DFT results

compound, symmetry, system, observed, method, remark, atomic volume [A^3/atom]
MgPb2S5Sn2, Imm2, -, -, r²SCAN+rVV10+SOC, -, 23.8
Nb, Im-3m, -1% biaxial strain in the (001) plane, unstrained Nb (Im-3m): volume = 18.56 Å³/atom (diffraction), PBEsol, -, 17.3
Ba2In2P4Sr, C2/m, -, -, PBEsol, -, 27.1
NiSi3Sr, Fmm2, -, -, HSE06, -, 16.9
Ba2F6Pb, Immm, (010) in-plane biaxial strain of +0.8%, -, optB88-vdW, -, 18.9
ordered CaTe0.25Se0.75, Pm-3m, -, -, r2SCAN, -, 27.8
Y2La2O, P4/mmm, -, -, MACE-MPA-0 (machine-learned potential), -, 26.4
ordered RhAsSe0.5S0.5, P2_1, -, -, PBEsol, -, 16.6
Sb2SeS3, Cm, -, -, PET-MAD-S 1.6+D3(BJ) (machine-learned potential), -, 25.5
ordered In0.5Ga0.5Se, Cm, -, -, PET-OMAD-S+D3(BJ) (machine-learned potential), doubtful: it relaxed to a cell whose proportions differ from the given one's by over 8%, 23.7
MgPb2SnSe3S, Pm, -, -, r2SCAN, -, 26.4
AlSb (aluminum antimonide), Pa-3, -, AlSb (F-43m): volume = 28.86 Å³/atom (diffraction), r²SCAN+D4, -, 26.7